DFT results

1. VIrGe(110) surface (space group F-43m): r2SCAN work function 4.48 eV
2. titanium(IV) oxide-OI (space group Pbca): r2SCAN+U magnetic moment 0.00 μB per atom
3. AlAs3Te6 (space group Cm), gap: HSE06, wavelength: 2000, thickness: 500: r2SCAN with independent particles and HSE06's gap, at 2000 nm sub-direct-gap refractive index n(2000 nm) 4.87, optical birefringence at λ = 2000 nm (provided ħω is below the direct bandgap) 1.238
4. PaRu3B (space group Pm-3m): r2SCAN density 12.45 g/cc, energy above the lowest-energy combination of other phases -18 meV per atom, energy of cohesion 6.92 eV per atom, density of states at the Fermi energy 0.33 per eV per atom
5. digallium pentatelluride(10-1) surface (space group C2/m): r2SCAN+rVV10 surface energy σ 0.22 J m⁻²
6. Rb2SnTe4 (space group Pnma), temperature: 300: r2SCAN+rVV10 lattice thermal conductivity along the c axis at 300 K (BTE, r2SCAN) 0.30 W/m·K
7. AgInSi2Sb4 (space group I-42m): r2SCAN+rVV10 formation energy 0.15 eV per atom
8. ZrSnO4 (space group P-421m): HSE06 calculated direct band gap 4.54 eV, calculated band gap with SOC 4.54 eV, density 6.11 g/cc, energy above the lowest-energy combination of other phases 60 meV per atom
9. NaAlTi7O16 (space group Pmm2): B3LYP formation energy -3.23 eV per atom
10. NdLuSc2O6 (space group Pmn21): DD-RSH-CAM (remark: 4f levels left out) calculated DD-RSH-CAM minimum direct gap minus fundamental gap 0.07 eV
11. Li4In7AlGe4Sb4 (space group P3m1): Meep, on r2SCAN+rVV10 with the gap of HSE06 polarization extinction ratio (PER) of the wire grid at 365 nm 42.1 dB, optical transmission through the wire-grid polarizer (WGP) at 365 nm 63 %
12. K3Cu5Se5 (space group Cmcm): r2SCAN+rVV10, from the optical spectrum intraband plasma frequency 3.02 eV
13. AgAuSiSe3 (space group Cc): r2SCAN+rVV10 formation energy -0.28 eV per atom
14. LuRh2In(110) surface (space group Fm-3m): r2SCAN surface energy σ 1.52 J m⁻²
15. InGaF6 (space group Pn-3): r2SCAN density 4.46 g/cc, energy above the lowest-energy combination of other phases 9 meV per atom, energy of cohesion 4.16 eV per atom
16. VFeCoBe (space group F-43m): HSE06 calculated direct band gap 1.21 eV
17. CaTi(BO3)2 (space group R-3): HSE06 formation energy -2.93 eV per atom
18. LiTi6C5O2 (space group R3m): r2SCAN cell volume per atom 10.1 Å^3/atom
19. YSi3O (space group P-3m1): HSE06 calculated electronic band gap 1.23 eV
20. dibarium nitride (space group R-3m): optB86b-vdW cell volume per atom 33.7 Å^3/atom [observed: volume 35.03 Å³/atom (293 K, diffraction)]
21. PbGeTe2 (space group R3m): r2SCAN+rVV10 B0 35 GPa
22. Mg6Zn2NiO9 (space group P-3m1): r2SCAN formation energy -2.45 eV per atom
23. Sr2Th2As3P (space group R-3m), (12-32) surface: r2SCAN+rVV10 surface energy σ 1.15 J m⁻²
24. HgWS2 (space group P-6m2), compare: mixture: RPBE volume V from the Hammer–Hansen–Nørskov functional (RPBE) 30.82 Å^3/atom, E_form (GGA-RPBE) -0.505 eV per atom
25. SrMnO3 (space group Pm-3m), (210) surface: r2SCAN+U surface energy σ 1.50 J m⁻²
26. KTiTaO5 (space group Pnma), temperature: 300, bands: hse06, carriers: holes, doping: 19: r2SCAN's bands fitted to HSE06's (with spin-orbit coupling) energy gap Eg of the band structure used, at the HSE06+SOC level 4.77 eV
27. Mn2Be6SnAs6 (space group P-31m): r2SCAN B0 79 GPa
28. SnGe2Te3 (space group P3m1), temperature: 900, bands: hse06, carriers: electrons, doping: 19: phonons at Γ and the response to a field (r2SCAN+rVV10) relative permittivity εr (static, AMSET input) 121.2, effective energy of the polar optical phonons 18 meV
29. NaBa2C6S2 (space group P-3m1): PBEsol density 3.70 g/cc, energy above the lowest-energy combination of other phases 58 meV per atom, density of states at the Fermi energy 0.15 per eV per atom
30. MgTi(PO4)2(10-1) surface (space group C2/m): r2SCAN surface energy σ 0.78 J m⁻²
31. Ca2(O2)F2 (space group C2/m): r2SCAN+rVV10 rigidity modulus 46 GPa, elastic modulus (E) 118 GPa
32. Li11MgSi4 (space group P-43m): r2SCAN reflectance contrast between polarisations at 633 nm 0 points, mean interband contribution to Im ε between 800 and 2500 nm 6.0, volume-normalized absorption cross-section of a small spherical particle in water, averaged over λ = 700–1350 nm 29.6 μm² per μm³, volume-normalized absorption cross-section of a small spherical particle in water, averaged over λ = 400–700 nm 6.2 μm² per μm³